NaTcO(PO₄) [C2/c, no. 15]; r²SCAN shifted to the HSE06 gap; refractive index along a* (λ = 589 nm): 1.91; refractive index nb at 589 nm: 1.94; c-axis refractive index at 589 nm: 2.88
K₃AgMn₂Cl₈ [P3̄m1, no. 164]; r²SCAN+U+rVV10 shifted to the HSE06 gap; index of refraction at 589 nm for light polarized perpendicular to the c-axis: 1.68; c-axis refractive index at 589 nm: 1.73
SrEuCu₂Se₂F₂ [P4mm, no. 99]; r²SCAN shifted to the HSE06 gap; index of refraction at 589 nm for light polarized perpendicular to the c-axis: 2.49; c-axis refractive index at 589 nm: 2.31
leiteite ZnAs₂O₄; r²SCAN+rVV10 shifted to the HSE06 gap; n (λ = 589 nm, E at 21° to c): 1.96; refractive index nb at 589 nm: 1.98; n(589 nm) at 20° from the a axis: 2.03; vs experiment: refractive index = 1.98 (leiteite, single crystal, at 589 nm, greatest principal value)
K₃Sm₂HoTe₆ [C2/m, no. 12]; r²SCAN+rVV10 shifted to the HSE06 gap; refractive index n for 589 nm light polarised normal to (001): 2.59; refractive index nb at 589 nm: 2.92; RI at 589 nm (along a): 2.92
Ba₃In₂As₄ [Pnnm, no. 58]; r²SCAN+rVV10 shifted to the HSE06 gap; RI at 589 nm (along a): 3.40; refractive index nb at 589 nm: 3.54; c-axis refractive index at 589 nm: 3.73
Ba3In2Sb4 [C2/c]; r²SCAN+rVV10 shifted to the HSE06 gap; n (λ = 589 nm, E at 42° to c): 3.88; n(589 nm) at 40° from the a axis: 4.36; refractive index nb at 589 nm: 4.51
Ca₃BN₃ [P6₃/m, no. 176]; r²SCAN shifted to the HSE06 gap; index of refraction at 589 nm for light polarized perpendicular to the c-axis: 2.60; c-axis refractive index at 589 nm: 2.10
TlYIn2Br6 [R3]; r²SCAN+rVV10 shifted to the HSE06 gap; index of refraction at 589 nm for light polarized perpendicular to the c-axis: 2.22; c-axis refractive index at 589 nm: 2.17
CrSn(BO3)2 [P-1]; r²SCAN+U shifted to the HSE06 gap; n (λ = 589 nm, E at 11° to c): 1.79; index of refraction at 8° to the b-axis for a wavelength of 589 nm: 1.87; n(589 nm) at 25° from the a axis: 1.90
WSe2 [P-6m2]; r²SCAN shifted to the HSE06 gap with spin–orbit coupling; index of refraction at 589 nm for light polarized perpendicular to the c-axis: 4.43; c-axis refractive index at 589 nm: 3.20; vs experiment: WSe2 (P63/mmc): refractive index = 3.99 (at 1550 nm, in the basal plane, spectroscopic ellipsometry), refractive index = 4.5
CsCaInS₃ [Cmcm, no. 63]; r²SCAN+rVV10 shifted to the HSE06 gap; RI at 589 nm (along a): 2.14; refractive index nb at 589 nm: 2.11; c-axis refractive index at 589 nm: 2.19
LiAm₃TaO₆ [R3̄c, no. 167]; r²SCAN shifted to the HSE06 gap; index of refraction at 589 nm for light polarized perpendicular to the c-axis: 3.42; c-axis refractive index at 589 nm: 3.34
Ba3As2S8 [P-3m1]; r²SCAN+rVV10 shifted to the HSE06 gap; index of refraction at 589 nm for light polarized perpendicular to the c-axis: 2.40; c-axis refractive index at 589 nm: 2.41
CaMg3SiN4 [I41/a]; r²SCAN shifted to the HSE06 gap; index of refraction at 589 nm for light polarized perpendicular to the c-axis: 2.18; c-axis refractive index at 589 nm: 2.11
Nd₃CuGeSe₇ [P6₃, no. 173]; r²SCAN+rVV10 shifted to the HSE06 gap; index of refraction at 589 nm for light polarized perpendicular to the c-axis: 3.16; c-axis refractive index at 589 nm: 3.03
C10H20N2O3 [P1]; r²SCAN+rVV10 shifted to the HSE06 gap; n (λ = 589 nm, E at 15° to c): 1.53; index of refraction at 5° to the b-axis for a wavelength of 589 nm: 1.57; 589 nm index of refraction with vibration direction approximately normal to (100): 1.62
PrGdV₂O₈ [I4̄m2, no. 119]; r²SCAN shifted to the HSE06 gap; index of refraction at 589 nm for light polarized perpendicular to the c-axis: 2.01; c-axis refractive index at 589 nm: 2.19
Sr₆Se₅ [C2/m, no. 12]; r²SCAN+rVV10 shifted to the HSE06 gap; n (λ = 589 nm, E at 33° to c): 1.94; refractive index nb at 589 nm: 2.22; n(589 nm) at 14° from the a axis: 2.29
PbYCuTe₃ [Cmcm, no. 63]; r²SCAN shifted to the HSE06 gap with spin–orbit coupling; RI at 589 nm (along a): 4.63; refractive index nb at 589 nm: 4.52; c-axis refractive index at 589 nm: 4.02
BaLaMnTe4 [P21/m]; r²SCAN+rVV10 shifted to the HSE06 gap; refractive index nb at 589 nm: 1.27; refractive index at 589 nm nearly normal to the ab plane: 3.15; n(589 nm) at 3° from the a axis: 3.38
Hg₅At₂ [C2/m, no. 12]; r²SCAN shifted to the HSE06 gap with spin–orbit coupling; n(589 nm) at 6° from the a axis: 3.95; refractive index nb at 589 nm: 3.70; refractive index at 589 nm nearly normal to the ab plane: 3.77
Cu₃PSe₃S [Cm, no. 8]; r²SCAN shifted to the HSE06 gap; n(589 nm) at 15° from the a axis: 3.33; refractive index nb at 589 nm: 3.51; n (λ = 589 nm, E at 21° to c): 4.00
K₂PbSnCl₆ [R3, no. 146]; r²SCAN shifted to the HSE06 gap with spin–orbit coupling; index of refraction at 589 nm for light polarized perpendicular to the c-axis: 2.01; c-axis refractive index at 589 nm: 1.96